In2GaAl3P6 [P3m1] was studied in GFN1-xTB (tight binding), where its elastic constant C44 equals 25.30 GPa, its Poisson's ratio (Hill average) equals 0.303, its Vickers hardness (empirical estimate) equals 4.806 GPa, its longitudinal speed of sound in a polycrystal equals 5.766 km/s, its transverse speed of sound in a polycrystal equals 3.064 km/s and its elastic Debye temperature equals 357.9 K.
rock salt indium(III) arsenide [Fm-3m] was studied in DFT-PBEsol, where its elastic constant C44 equals 17.86 GPa, its Poisson's ratio (Hill average) equals 0.317, its longitudinal speed of sound in a polycrystal equals 4.036 km/s, its transverse speed of sound in a polycrystal equals 2.089 km/s and its elastic Debye temperature equals 246.7 K. As measured, InAs (F-43m) has a Poisson's ratio of 0.282 (isotropic average of measured elastic constants), a longitudinal speed of sound of 4.35 km/s and a transverse speed of sound of 2.35 km/s. As measured, InAs (zincblende, F-43m) has a Debye temperature of 251 K (0 K, from elastic constants).
AlZr₆SiC₄ [P-6m2] was studied in PET-OMat-S (machine-learned potential), where its elastic constant C44 equals 101.7 GPa.
Cd₂HgSTe₂ [P3m1] was studied in PET-OMat-S (machine-learned potential), where its elastic constant C44 equals 12.71 GPa, its Poisson's ratio (Hill average) equals 0.335, its longitudinal speed of sound in a polycrystal equals 3.075 km/s, its transverse speed of sound in a polycrystal equals 1.533 km/s and its elastic Debye temperature equals 159.7 K.
Within PET-MAD-S 1.6 (machine-learned potential), ordered Sc₀.₅In₀.₅N [P4/mmm] is found to have an elastic constant C44 of 134.4 GPa, a Poisson's ratio (Hill average) of 0.235, a longitudinal speed of sound in a polycrystal of 7.459 km/s, a transverse speed of sound in a polycrystal of 4.387 km/s and an elastic Debye temperature of 632.6 K.
Cu2ZnZrS4 [I-42m] was studied in PET-OMAD-S (machine-learned potential), where its elastic constant C44 equals 22.45 GPa.
Within revPBE, ScAlO₃ [Pm-3m] is found to have an elastic constant C44 of 121.5 GPa, a Poisson's ratio (Hill average) of 0.233, a longitudinal speed of sound in a polycrystal of 9.408 km/s, a transverse speed of sound in a polycrystal of 5.552 km/s and an elastic Debye temperature of 854.1 K. In experiments on ScAlO3 (Pnma), the transverse speed of sound is 4.86 km/s (polycrystal, bulk density 4.15 g/cm3). In experiments on ScAlO3 (perovskite, Pnma), the longitudinal speed of sound is 10.08 km/s (isotropic aggregate).
Within SevenNet-0 (machine-learned potential), trigonal Te [P3221] (remark: doubtful: it relaxed to a cell whose proportions differ from the given one's by over 8%) is found to have an elastic constant C44 of 10.46 GPa, a Poisson's ratio (Hill average) of 0.426, a longitudinal speed of sound in a polycrystal of 3.060 km/s, a transverse speed of sound in a polycrystal of 1.096 km/s and an elastic Debye temperature of 115.9 K. In the lab, it shows a C44 of 31.2 GPa (trigonal, single crystal, constant electric field), a Poisson's ratio of 0.33 (hexagonal), a longitudinal speed of sound of 2610 m/s (hexagonal, 293 K), a transverse speed of sound of 1.41 km/s (polycrystal, 98% dense, ultrasonic pulse-echo) and a Debye temperature of 153 K (low-temperature value).